M'-YTaO4 (P2/c), started as P2/c by MACE-MPA-0 (machine-learned potential) => volume 12.7 Å³ per atom [lab value: volume = 12.21 Å³/atom (diffraction)]
ZrAgGe (No. 139) by PET-OMat-S (machine-learned potential) => lowest optical phonon at the zone centre (negative if imaginary) 75.90 cm⁻¹